First-principles data

Calculations on InGaAl2Se6 (R3) with DFT (PBEsol) (remark: doubtful: the gap is so narrow that the bands may be crossed or inverted) yield a calculated energy band gap of 0.06 eV.

Calculations on K2PtH4 (I4/mmm) with optB88-vdW yield a bulk modulus B of 19 GPa.

Calculations on HfSnO4 (Cmmm) with TPSS yield a calculated minimum direct energy gap of 2.281 eV.

Calculations on In2PSb (R3m) with DFT (r2SCAN) (remark: doubtful) yield a density of states within about 0.2 eV of the Fermi energy of 0.023 states/eV per atom.

With DFT (PBEsol), we obtain for Ti4SSe7 (P3m1) a density of states within about 0.4 eV of the Fermi energy of 0.324 states/eV per atom.

As measured, Si (Ia-3) has a volume of 18.26 Å³/atom (diffraction). Calculations on Si (Ia-3) with DFT (PBE) yield a V/N of 18.5 Å3/atom.

Calculations on In3P2As (Imm2) (+1.5% [100] uniaxial strain) with GFN1-xTB (tight binding) yield a V/N of 27.1 Å3/atom.

With LAK, we obtain for Bi2RuAlO6 (I4/m) a total magnetic moment per atom of 0.10 μB per atom.

With DFT (PBE), we obtain for Ni2GeSi (Pmc21) (+1.2% biaxial strain in the (001) plane) a density of states within about 0.2 eV of the Fermi energy of 0.293 states/eV per atom.

Calculations on CdHgSSe (P3m1) (+2% biaxial strain in the (0001) plane) with MACE-MPA-0 (machine-learned potential) yield a strain energy of 5.078 meV per atom and an average in-plane stress (tensile positive) of 1.397 GPa.

Calculations on GdBi (Fm-3m) (+1.6% biaxial strain in the (111) plane) with PET-OMat-S (machine-learned potential) yield a strain energy of 2.853 meV per atom and an average in-plane stress (tensile positive) of 0.923 GPa.

Calculations on MgLiP (Pnma) with DFT (PBE) yield an isotropic aggregate VS of 4.235 km s⁻¹ and a Debye temperature ΘD from the average sound velocity of 555.5 K.

Calculations on MgHgIn4S8 (F-43m) ((110)-plane biaxial strain: +1.5%) with DFT (r2SCAN) yield a ρ of 4.775 g cm⁻³, a nearest-neighbor distance averaged over all atoms of 2.563 Å, a shortest Mg–neighbor distance in the first coordination shell of 2.498 Å, a longest center-to-vertex distance in the Mg coordination polyhedron of 2.525 Å and a strain perpendicular to the (110) plane of -1.271 %.

Calculations on SnGe3Si2N8 (Pm) with HSE06@PBE yield a calculated energy band gap of 3.61 eV.

Calculations on BVSi2 (R3m) with MACE-MPA-0 (machine-learned potential) (remark: without LO-TO splitting) yield a maximum zone-center phonon frequency (no LO-TO splitting) of 512 cm-1.

Experiment gives unstrained Fe4N (Pm-3m) a saturation moment per atom of 1.78 μB (0 K, absolute saturation). Calculations on Fe4N (Pm-3m) (on the lattice of V4N) with DFT (PBE) yield a total magnetic moment per atom of 2.12 μB per atom.

With PET-OMat-S (machine-learned potential), we obtain for Ti3Cu (Pm-3n) a bulk modulus B of 115 GPa.

With DFT (PBE), we obtain for NaIn5S8 (F-43m) a me* of 0.10 m0.

Calculations on MgSnN2 (P3m1) with PET-OMat-S+D3(BJ) (machine-learned potential) yield an isotropic shear modulus μ (Hill approximation) of 60.13 GPa, a Hill-averaged Young's modulus of 154.6 GPa, a C11 of 221.5 GPa, a C12 of 93.46 GPa, a C13 of 63.28 GPa and a C33 of 201.0 GPa.

With DFT (PBEsol), we obtain for Ti3GeO8 (Pm) (-2% [010] uniaxial strain) a strain energy of 2.077 meV per atom and a tension-positive uniaxial stress of -1.682 GPa.

Calculations on a free-standing 2D crystal of Bi2InSb3S9 with PBE+D3(BJ) (remark: doubtful) yield an electron affinity of 4.80 eV.

Calculations on ordered Ge0.125Si0.875 (Pm) (+1.2% [001] uniaxial strain) with DFT (r2SCAN) yield a unit-cell edge length a of 6.354 Å, a unit-cell parameter b of 3.838 Å, a lattice parameter c of 6.741 Å, a ρ of 2.719 g cm⁻³, a nearest-neighbor distance averaged over all atoms of 2.362 Å and a shortest Ge–neighbor distance in the first coordination shell of 2.386 Å.

Experimentally, GeO2 (phase not stated) has a density of 4.25 g/cm³. Calculations on β-quartz GeO2 (P6222) with DFT (PBEsol) yield a ρ of 3.530 g cm⁻³, a nearest-neighbor distance averaged over all atoms of 1.736 Å, a unit-cell edge length a of 5.378 Å, a lattice parameter c of 5.895 Å and a minimum Ge–neighbor distance d_min of 1.736 Å.

With DFT (r2SCAN), we obtain for LiMg2Ge (Fm-3m) a density of states within about 0.2 eV of the Fermi energy of 0.452 states/eV per atom and a ⟨vF⟩ of 8.190 10⁵ m/s.

Calculations on Ti2N2ClBr (Pmm2) with PBEsol0 yield a calculated energy band gap of 2.27 eV.

With MACE-MPA-0 (machine-learned potential), we obtain for Cs2SnGeBr6 (P4/mmm) (+0.75% shear deformation between [100] and [001]) a strain energy of 0.051 meV per atom and a shear stress τ of 0.058 GPa.

Experimentally, InP (F-43m) has a bulk modulus of 71 GPa (from measured elastic constants). With GFN1-xTB (tight binding), we obtain for wurtzite InP (P63mc) a bulk modulus B of 68 GPa.

Calculations on TiSiO4 (F-43m) with DFT (PBE) yield a bulk modulus B of 111 GPa.

Calculations on ScAl2BN4 (Cm) (using the GaAl2BN4 cell parameters) with optB88-vdW yield a me* of 1.51 m0.

Calculations on Mn2SeTe (P-6m2) with revPBE (remark: doubtful: it includes the strain energy of another functional's geometry) yield a ΔEf of -0.38 eV atom⁻¹.

Calculations on CaPb2 (P63/mmc) ((0001)-plane biaxial strain: -2%) with DFT (LDA) yield a density of states within about 0.2 eV of the Fermi energy of 0.501 states/eV per atom, a strain energy of 9.685 meV per atom and an average in-plane stress (tensile positive) of -2.452 GPa.

With DFT (PBE), we obtain for B2 CoAl (Pm-3m) a V/N of 11.7 Å3/atom.